Calculated properties

A neutral tantalum vacancy in tetragonal ZrTa$_{2}$Ir$_{9}$ (P4/mmm) (relative to the pure elements, supercell of 24 atoms) was studied in DFT-HSE06 (remark: doubtful: it includes the strain energy of another functional's geometry), where its energy of formation equals 6.94 eV.
Within BEEF-vdW, the (100) face of tetragonal FeCoPt$_{2}$ (I4/mmm) (film 3.8 angstroms in thickness) (remark: doubtful: it includes the strain energy of another functional's geometry) is found to have a surface energy of 2.06 J/m².
The (001) face of monoclinic AgAs$_{2}$ (P2$_{1}$/c) (film 3.9 angstroms in thickness) was studied in sX-LDA (remark: doubtful: it includes the strain energy of another functional's geometry), where its surface energy equals 0.77 J/m².
A gallium-for-aluminum substitution (site 6 of 6) in monoclinic Al$_{6}$N$_{2}$P$_{3}$As (Cm) (1 out of 18) was studied in DFT-r2SCAN, where its unit-cell parameter a equals 13.58 angstrom, its lattice parameter b equals 3.626 angstrom, its lattice parameter c equals 8.492 angstrom, its avg. dopant–NN distance equals 1.999 angstrom and its atomic volume change ΔΩ/Ω$_{0}$ equals 0.077 %.
Within DFT-HSE06, monoclinic CdAs$_{2}$ (P2$_{1}$/c) is found to have a theoretical bandgap energy of 0.66 eV. Experimentally, CdAs2 (I4122) has a band gap of 0.99 eV (300 K, optical absorption).
Within optPBE-vdW, the (110) surface of Mg2NiCu (Fm-3m) (4.3 Å film) is found to have a surface energy of 1.03 J/m².
trigonal Pt$_{7}$ZnCu (P312) was studied in HSEsol, where its theoretical bandgap energy equals 0.00 eV.
cubic Rh$_{3}$Sn$_{7}$ (Im-3m) was studied in DFT-PBEsol, where its N(E) within ~0.4 eV of E$_{F}$ equals 0.387 states/eV per atom.
Within MACE-MPA-0 (machine-learned potential), monoclinic C$_{2}$SiGe$_{5}$ (Pm) (remark: doubtful: it relaxed to a cell whose proportions differ from the given one's by over 8%) is found to have an energy relative to the composition-weighted average of CSi$_{3}$ and CGe$_{3}$ in their Pmmn forms of 8.150 meV/atom.
Within PET-OMat-S (machine-learned potential), a neutral gold-on-calcium antisite in tetragonal CaAu$_{2}$GaGe (P4/nmm) (relative to the pure elements, supercell of 30 atoms) is found to have an energy of formation of 3.04 eV.
Within DFT-HSE06, a neutral scandium self-interstitial in tetragonal Sc$_{3}$As$_{2}$Te (I4/mmm) (simulation box of 30 atoms) is found to have a N(E) within ~0.4 eV of E$_{F}$ of 0.385 states/eV per atom.
A nitrogen-for-sulfur substitution (site 3 of 4) in monoclinic Ca$_{2}$GeS$_{4}$ (P2$_{1}$) (1 out of 16) was studied in MACE-MPA-0 (machine-learned potential), where its substitution energy E$_{sub}$ equals 2.96 eV.